Computed values

Nb3TiC2Ge2 (space group P3m1) by hybrid DFT (HSE06) → volume 14 Å³ per atom
tetragonal Cd1 Li1 P1 S4 (space group #82) by SevenNet-0 (machine-learned potential) → volume 24 Å³ per atom
monoclinic Ag5 Ga3 (space group #12) by DFT (r2SCAN) → volume 17 Å³ per atom
tetragonal Au1 Hf2 Ni2 (space group #127) by hybrid DFT (HSE06) → volume 16 Å³ per atom
rhombohedral Cd1 P4 Sc4 Se1 (space group #160) by DFT-PBEsol → volume 26 Å³ per atom
rhombohedral Hf2 N5 Nb1 Ti2 (space group #166), +2.4% biaxial strain in the (0001) plane by DFT-PBEsol → volume 11 Å³ per atom
rhombohedral Ge3 Pt2 Se5 (space group #166), at 12 GPa by DFT-PBEsol → volume 17 Å³ per atom
Y3CoZn2 (space group P4/mmm), at 3 GPa by SevenNet-0 (machine-learned potential) → volume 21 Å³ per atom
YFeGa (space group P4/nmm), -1% biaxial strain in the (110) plane by PET-OMAD-S (machine-learned potential) → volume 18 Å³ per atom
tetragonal Ir8 Ni1 (space group #139), -1.5% uniaxial strain along [100] by hybrid DFT (HSE06) → volume 14 Å³ per atom
tetragonal niobium diselenide (space group #88) by hybrid DFT (HSE06) → volume 23 Å³ per atom [observed: NbSe2 (P-6m2): volume = 21.56 Å³/atom (diffraction)]
trigonal Ag4 Au5 Sb1 (space group #156) by hybrid DFT (HSE06) → volume 21 Å³ per atom
trigonal Cd2 Pt1 Y3 (space group #164) by DFT (r2SCAN) → volume 24 Å³ per atom
tetragonal Hf1 In1 Pd2 (space group #123) by MACE-MPA-0 (machine-learned potential) → volume 19 Å³ per atom
orthorhombic Co3 Pt5 (space group #65), no spin by DFT-PBEsol → volume 13 Å³ per atom
orthorhombic Fe3 Ni6 Pd1 Pt2 (space group #25), at 7.5 GPa by EAM (force field) → volume 11 Å³ per atom
rhombohedral S1 Sn5 Te4 (space group #160) by DFT-PBEsol → volume 29 Å³ per atom
orthorhombic Ba2 Bi2 Sn1 (space group #72) by DFT-PBEsol → volume 40 Å³ per atom
MnSb4 (space group Fmmm) by DFT-PBEsol → volume 26 Å³ per atom
rhombohedral Cd1 F6 Mo1 (space group #148), -1.6% biaxial strain in the (0001) plane by r2SCAN+rVV10 → volume 14 Å³ per atom
rhombohedral O4 V2 Zn1 (space group #160), spins alternating (11-20) planes by DFT-PBEsol (remark: doubtful: a label or description may not fit the structure that was computed) → volume 10 Å³ per atom [observed: O4 V2 Zn1 (Fd-3m): volume = 10.62 Å³/atom (diffraction)]
TiNb5Ga2C2 (space group Amm2) by DFT-PBEsol → volume 14 Å³ per atom
rhombohedral Al2 As1 Ga3 P4 (space group #160), +1% biaxial strain in the (0001) plane by TPSS → volume 21 Å³ per atom
orthorhombic Mg1 Se4 Te1 Zn4 (space group #44), -1.2% biaxial strain in the (001) plane by DFT-PBEsol → volume 24 Å³ per atom